Computed values

We ran HSE06 on hexagonal AlMo4GeC2 in P-6m2, #187 and found that its formation energy is -0.13 eV/atom.

We ran PBEsol on orthorhombic ordered GeSe0.5S1.5 in Pmc21, #26 and found that its reflectance (589 nm) is 48.90 %, its Im(ñ) at 589 nm is 2.114, its refractive index n (λ = 193 nm) is 1.241 and its Im(ñ) at 193 nm is 2.321.

We ran r2SCAN on Fe3Ni in Cmmm and found that its mass density is 8.199 g/cm³, its ⟨dNN⟩ is 2.436 Å, its cell length a is 2.982 Å, its b is 3.928 Å, its lattice parameter c is 7.823 Å and its shortest interatomic distance involving Ni is 2.427 Å.

We ran PBEsol on tetragonal manganese mononitride in I4/mmm, #139 and found that its cell length a is 2.904 Å, its lattice parameter c is 4.048 Å, its mass density is 6.707 g/cm³ and its ⟨dNN⟩ is 2.024 Å. In experiments on MnN (I4/mmm), a = 2.994, c = 4.175 Å (synchrotron powder X-ray diffraction).